Calculated properties

[r²SCAN] tetragonal Si (P4_2/mnm, #136): ΔE_f = 0.1 eV/atom
[r²SCAN] Rb2AgVS4 (Fddd): ΔE_f = -1.1 eV/atom
[r²SCAN+rVV10] daubréelite (FeCr2S4): ΔE_f = -0.9 eV/atom; vs experiment: formation enthalpy -488 kJ/mol (at 298 K, by galvanic cell measurements)
[r²SCAN] triclinic KLi3PbO4 (P-1, #2): ΔE_f = -1.7 eV/atom
[r²SCAN] hexagonal Sr2Cu3Au (P6/mmm, #191): ΔE_f = -0.3 eV/atom
[r²SCAN] hexagonal Tl3BO3 (P6_3/m, #176): ΔE_f = -1.5 eV/atom
[PBE] triclinic Mg2Zr5O12 (P1, #1), nonmagnetic calculation: ΔE_f = -3.2 eV/atom
[HSE06] Rb2HfF6 (P-3m1): ΔE_f = -3.6 eV/atom